* LiCuPdLa (R3m, no. 160), +2.4% shear strain between [11-20] and [1-100]: r2SCAN electronic DOS in a window of about ±0.2 eV centered on the Fermi energy 0.453 states/eV per atom, mean magnitude of the group velocity on the Fermi surface 4.648 10⁵ m/s, energy difference ΔE with respect to the unstrained lattice 0.966 meV per atom, σ_shear 0.626 GPa
* NbI5 (P-1, no. 2), at 2 GPa: r2SCAN+D3(BJ) lattice parameter a 6.791 angstrom, lattice parameter b 7.384 angstrom, cell parameter along the c axis 10.06 angstrom, D_calc 5.756 g/cm^3, nearest-neighbor distance averaged over all atoms 2.703 angstrom, shortest Nb–neighbor distance in the first coordination shell 2.634 angstrom; vs lab value: NbI5 (P-1): a = 7.591, b = 10.322, c = 6.977 Å (X-ray diffraction, on the paper's own axes); NbI5 (phase not stated) at ambient pressure: density 5.11 g/cm³
* SrCsSb (P6_3/mmc, no. 194): HSE12 calculated lowest direct bandgap 1.665 eV, direction-averaged hole mass m_h (harmonic mean) 0.180 m₀
* GaYIn (P-62m, no. 189): PBEsol atomic volume 22.2 Å³/atom
* Zn2CdMgS4 (R3m, no. 160), +1.5% biaxial strain in the (0001) plane: PET-OMAD-S (machine-learned potential) atomic volume 21.8 Å³/atom
* PdV2Si2 (P4/mbm, no. 127): r2SCAN electronic DOS in a window of about ±0.2 eV centered on the Fermi energy 0.835 states/eV per atom
* Al3Sb2Se (Immm, no. 71): HSE12s+SOC atomic volume 21.9 Å³/atom
* ZnNa2Br2I2 (P1, no. 1): r2SCAN bulk modulus B_0 8 GPa
* Ruddlesden-Popper Ba2ZrO4 (I4/mmm), +3% uniaxial strain along [001]: LDA atomic volume 16.4 Å³/atom; vs lab value: unstrained Ba2ZrO4 (I4/mmm): volume 17.16 Å³/atom (diffraction)
* CuClI (P-1, no. 2), +1.5% uniaxial strain along [100]: rev-vdW-DF2 atomic volume 25.9 Å³/atom
* GaCuSiTe4 (I-4, no. 82), on the lattice of CuInSiTe4: r2SCAN electron effective mass m* 0.23 m₀
* Pd2SnTe3Se3 (P3m1, no. 156): r2SCAN+D3(BJ) electronic DOS in a window of about ±0.2 eV centered on the Fermi energy 0.463 states/eV per atom
* In2NiPd3Au2 (Amm2, no. 38): HSE06 electronic DOS in a window of about ±0.2 eV centered on the Fermi energy 0.271 states/eV per atom
* Cu3PTe4 (I-42m): HSE06 (remark: doubtful: it includes the strain energy of another functional's geometry) ΔH_f -0.10 eV atom⁻¹
* Co3PdGeSi3 (R3, no. 146): HSE12 calculated band-gap energy 0.00 eV
* Ni5In2Pb (I4/mmm): PET-OMat-S (machine-learned potential) atomic volume 14.8 Å³/atom